According to r2SCAN, Ga₂Mo₃ (P4/mbm) has a computed E_gap of 0.00 eV.
At the sX-LDA level, InBiTeSe (R3m) shows a computed E_gap of 0.00 eV.
According to HSE06, YAP (AlYO₃) has a computed E_gap of 7.46 eV.
At the HSE06 level, Pd₂RhNiMg₄Sb₄ (I222) (with the lattice vectors of Mg₄NiRhCo₂Sb₄) shows a computed E_gap of 0.00 eV.
According to r2SCAN, BaTiO3 (Amm2) (+5.4% shear strain between [001] and [010]) has a computed E_gap of 2.25 eV. Measurements on unstrained BaTiO3 (tetragonal, P4mm) find a band gap of 3.2 eV (approximate).
According to evGW0@r2SCAN, SnLi₂F₆ (P321) ((10-10)-plane biaxial strain: +1%) has a computed E_gap of 10.69 eV.
At the PBEsol level, ordered Zn₀.₅Cd₀.₅Te (P-4m2) (uniaxial strain ε = +1.5% along [110]) shows a computed E_gap of 0.80 eV.
According to DD-r2SCANH, InAgSe₂ (P4₂/m) (uniaxial [100] strain of +1%, laterally clamped) has a computed E_gap of 4.00 eV. In experiments on unstrained InAgSe2 (I-42d), the band gap is 1.22 eV (single crystal, 295 K, optical absorption edge).
At the r2SCAN level, Sc2HfZr2Co2 (P1) (+2% uniaxial strain along [100]) shows a computed E_gap of 0.00 eV.
According to PBEsol, Cr₂MoNbC₂ (Pm) has a computed E_gap of 0.00 eV.
According to HSE06, ZnAlMn₂ (P4/mmm) has a computed E_gap of 0.00 eV.
According to sX-LDA, Pb2ZnGe2O7 (P-421m) has a computed E_gap of 3.25 eV.